DFT results

boron monophosphide (P6_3/mmc, no. 194) by optB88-vdW => average volume per atom 16.4 Å^3/atom [lab value: BP (F-43m): volume = 11.77 Å³/atom (diffraction)]